{"formula": "Y3Sc2InN6", "sg": "P3m1", "xc": "PET-OMat-S+D3(BJ) (machine-learned potential)", "arithmetic mean of the Voigt and Reuss shear moduli [GPa]": 113.5, "Hill Young's modulus E_H [GPa]": 279.1, "elastic stiffness c11 [GPa]": 334.4, "elastic stiffness c12 [GPa]": 96.93, "elastic stiffness c13 [GPa]": 87.89, "elastic stiffness c33 [GPa]": 332.7}
{"formula": "ordered Ga0.5Al1.5O3 (11-20)", "sg": "R-3", "case": "4.8 Å slab", "xc": "PBE+D3(BJ)", "calculated direct band gap [eV]": 2.990, "experimental value": "Ga0.5Al1.5O3 (alloy, R-3c): band gap 7.88 eV (film, XPS energy-loss onset)"}
{"formula": "MgCdSe2", "sg": "R3m", "case": "(11-20) surface, 6.4 Å film", "xc": "PBEsol", "surface energy [J m-2]": 0.45}
{"formula": "alpha-PbO", "sg": "P4/nmm", "case": "neutral O vacancy defect, 32-atom supercell, O-rich conditions", "xc": "MACE-MPA-0 (machine-learned potential)", "remark": "doubtful: it includes the strain energy of another functional's geometry", "formation enthalpy [eV]": 3.54}